Simulation summary

r²SCAN+rVV10 run on NaBa₃Cl₇ (sodium barium chloride) (P6₃) finished: static dielectric constant κ = 7.5
r2SCAN run on Ba₂LaNbO₆ (barium lanthanum niobium oxide) (P2₁/c) finished: formation energy per atom = -3.30 eV atom⁻¹
r²SCAN, of the electrons alone run on NH₄Na₂I₃ (Imm2) finished: optical index n = 1.732, birefringence = 0.002
r²SCAN with spin-orbit coupling run on Pb3InS3Br (P3m1) finished: fraction of the CBM spin texture along a single axis (r2SCAN) = 99 %, conduction-band-edge spin splitting calculated with r²SCAN = 182 meV, single-axis spin fraction at the valence band edge in r²SCAN = 50 %, VBM spin splitting (r2SCAN) = 17 meV, Rashba parameter at the conduction band minimum (r2SCAN) = 1.92 eV Å
r2SCAN run on SiP (Fm-3m) finished: average volume per atom = 15.2 Å3/atom [measured: SiP (Cmc21): volume = 20.64 Å³/atom (293 K, diffraction)]
r2SCAN run on Y-Ni-Ga compound Y₃Ni₄Ga₇ (Immm) finished: computed bandgap energy = 0.00 eV
r2SCAN run on Ni-Ga-Al compound Ni₃Ga₄Al₃ (Im-3m) finished: magnetic moment = 0.00 μ_B/atom
r2SCAN run on CsGaH₄ (cesium gallium hydride) (P4₂/nmc) finished: formation energy per atom = -0.28 eV atom⁻¹
r²SCAN+rVV10 run on AlLiK₂H₃F₃ (R3m) finished: average volume per atom = 11.8 Å3/atom
r2SCAN run on CsLaCdTe₃ (cesium lanthanum cadmium telluride) (Cmcm) finished: volumetric mass density = 5.17 g/cc, energy relative to competing phases = -21 meV/atom, E_coh = 3.47 eV atom⁻¹ [measured: density = 5.404 g/cm³ (orthorhombic, calculated from X-ray cell)]
optB86b-vdW run on NbHSeS (P6₃mc) finished: volumetric mass density = 5.31 g/cc, energy relative to competing phases = 2 meV/atom
r²SCAN+rVV10 run on zinc blende copper monochloride finished: average electron effective mass = 0.29 m_e [measured: electron mass = 0.43 m_e]